DFT results

formula & space group & system & method & result & measured \\
\hline
cotunnite-type tin dichloride & - & Sb substituting for Sn ($\mathrm{Sb_{Sn}}$), sublattice concentration 1/8 & rev-vdW-DF2 & lattice constant a 7.802 Å; lattice constant b 4.475 Å; lattice constant c 9.175 Å; mean distance from the doped site to its 7 nearest neighbours 3.118 Å; change in volume per atom 3.067 % & - \\
ordered W$_{0.25}$Mo$_{0.75}$ & R$\bar{3}$m & - & DFT (PBEsol) & lattice constant a 8.871 Å; lattice constant c 2.720 Å; density 12.68 g/cm³; mean distance to the nearest neighbour 2.717 Å; shortest distance between two atoms 2.717 Å & - \\
perovskite KMgF3 & Pm-3m & - & DFT (r2SCAN) & lattice constant a 3.971 Å & a = 4.01 Å (perovskite, cubic perovskite cell) \\
PbSnSSe & R3m & - & DFT (PBEsol) & lattice constant a 4.190 Å; lattice constant c 20.51 Å & - \\
VS$_{2}$O$_{8}$ & R3 & F substituting for O ($\mathrm{F_{O}}$) (site 8 of 8), sublattice concentration 1/24 & DFT (r2SCAN) & lattice constant a 8.284 Å; lattice constant c 22.25 Å; mean distance from the doped site to its nearest neighbour 1.668 Å; change in volume per atom 2.171 % & - \\
B27 titanium monosilicide & - & Sb substituting for Si ($\mathrm{Sb_{Si}}$), sublattice concentration 1/16 & DFT (PBE) & lattice constant a 6.572 Å; lattice constant b 3.686 Å; lattice constant c 5.040 Å; mean distance from the doped site to its 9 nearest neighbours 2.711 Å; change in volume per atom 2.254 % & - \\
Mn$_{2}$CrO$_{4}$ & C2/c & Cl substituting for O ($\mathrm{Cl_{O}}$) (next to 2 Cr and 2 Mn), sublattice concentration 1/16 & DFT (r2SCAN) & lattice constant a 8.428 Å; lattice constant b 8.716 Å; lattice constant c 5.993 Å; mean distance from the doped site to its 4 nearest neighbours 2.445 Å; change in volume per atom 4.222 % & - \\
RbTmS2 & R-3m & - & DFT (PBEsol) & lattice constant a 4.002 Å; lattice constant c 22.51 Å & a = 4.02, c = 22.838 Å \\
CuCrS2 & R3m & Cl substituting for S (4-fold site), 1 in 14 & DFT (PBEsol) & lattice constant a 3.446 Å; lattice constant c 18.25 Å; mean distance from the doped site to its 4 nearest neighbours 2.401 Å; change in volume per atom -0.255 % & - \\
Ti$_{2}$IrNiSi$_{2}$ & P2$_{1}$/m & - & DFT (PBE) & lattice constant a 6.231 Å; lattice constant b 3.757 Å; lattice constant c 7.162 Å; density 7.979 g/cm³; mean distance to the nearest neighbour 2.433 Å; β of the conventional cell 90.40 ° & - \\
InGe$_{14}$Si$_{3}$ & P31m & middle one of the dopant pairs & DFT (r2SCAN) & lattice constant a 6.881 Å; lattice constant c 20.03 Å; shortest distance between the two In atoms 3.973 Å & - \\
marcasite-type copper diselenide & - & - & DFT (PBE) & lattice constant a 5.063 Å; lattice constant b 6.230 Å; lattice constant c 3.820 Å; density 6.105 g/cm³; mean distance to the nearest neighbour 2.442 Å; shortest distance between two atoms 2.372 Å & a = 5.103, b = 6.292, c = 3.812 Å (diffraction, on the paper's own axes) \\